First-principles data

KPt3AlSi (P-6m2)
functional: PBE
average volume per atom: 18.3 Å³ per atom

GaRh2La (Cmcm)
functional: PBE
average volume per atom: 19.2 Å³ per atom

Ga3Ti2 (P4/m)
functional: r²SCAN
average volume per atom: 15.5 Å³ per atom
experiment: volume = 15.84 Å³/atom (diffraction)

Cu2Li3SbO6 (C2/c)
functional: r²SCAN
average volume per atom: 9.6 Å³ per atom

AuCs2F (R-3m)
functional: r2SCAN+rVV10
average volume per atom: 34.0 Å³ per atom

Ca3GeO (C2221)
functional: HSE06
average volume per atom: 21.2 Å³ per atom
experiment: Ca3GeO (Pm-3m): volume = 21.14 Å³/atom (diffraction)

LiGe2As3 (Cc)
functional: r²SCAN
average volume per atom: 22.9 Å³ per atom

NbAlCa2O6 (R-3)
functional: r²SCAN
average volume per atom: 11.1 Å³ per atom

K2CsOI (P4/mmm)
functional: r2SCAN+rVV10
average volume per atom: 32.8 Å³ per atom

SnPd2Mg2 (R-3m)
functional: PBEsol
average volume per atom: 17.1 Å³ per atom

RbNdO2 (Fd-3m), no spin
functional: r2SCAN+rVV10
average volume per atom: 18.2 Å³ per atom
experiment: RbNdO2 (R-3m): volume = 18.70 Å³/atom (diffraction)

Li2Si6O13 (C2)
functional: r2SCAN+rVV10
average volume per atom: 13.4 Å³ per atom